First-principles data

| Crystal | Space group | Case | Method | Result | observed |
|---|---|---|---|---|---|
| FeMn5 | C2/m, #12 | - | DFT (r2SCAN) | V/N 13 Å³ per atom | - |
| In2TeSe4 | C2/m, #12 | - | r2SCAN+rVV10 | formation energy from the elements -0.5 eV per atom | - |
| Mn4SrO8 | C2/m, #12 | - | hybrid DFT (HSE06) | calculated band gap 2.6 eV | - |
| NaCl-type MgC | - | - | DFT (r2SCAN) | V/N 12 Å³ per atom | - |
| TaLi4O5 | I4/m, #87 | (110) facet | DFT (r2SCAN) | E_vac − E_F 6.2 eV | - |
| barium metavanadate | C222, #21 | (131) facet | r2SCAN+rVV10 | E_surf 0.7 J m-2 | - |
| Mn3N | P6322, #182 | - | DFT (r2SCAN) | incompressibility 92 GPa | - |
| tetragonal potassium acid fluoride | - | - | r2SCAN+rVV10 | V/N 13 Å³ per atom | volume 13.68 Å³/atom (diffraction) |
| Sn3PbTe4 | R3m, #160 | spin polarization neglected | HSEsol | V/N 32 Å³ per atom | - |
| Ho3CO2 | C2/c | (100) surface | DFT (r2SCAN) | E_surf 1.5 J m-2 | - |
| Sc3BiTe2 | Cmcm, #63 | - | r2SCAN+rVV10 | weighted surface energy of the Wulff shape 0.92 J m-2; flatness of the equilibrium crystal habit 1.024; elongation of the equilibrium morphology 1.1; degree of sphericity of the equilibrium crystal habit 0.94; formation energy of a 5-nanometer particle -1.021 eV per atom | - |
| ZrOTe | P4/nmm, #129 | (001) facet | DFT (r2SCAN) | E_vac − E_VBM 5.5 eV | - |
| digadolinium carbide | R-3m, #166 | - | r2SCAN+rVV10 | formation energy from the elements -0.3 eV per atom | - |
| Mg2HfO4 | C2/m | - | DFT (r2SCAN) | crystallographic density D_x 5.42 g/cm³; cohesive energy per atom 6.26 eV per atom | - |
| Ti2ZrS | P42/n, #86 | (111) facet | DFT (r2SCAN) | E_vac − E_F 3.5 eV | - |
| lithium chromium titanium oxide | Imma, #74 | (110) facet | the study of adsorption in HSE06 (starting from r2SCAN's structures) | HSE06 adsorption energy of H -0.40 eV | - |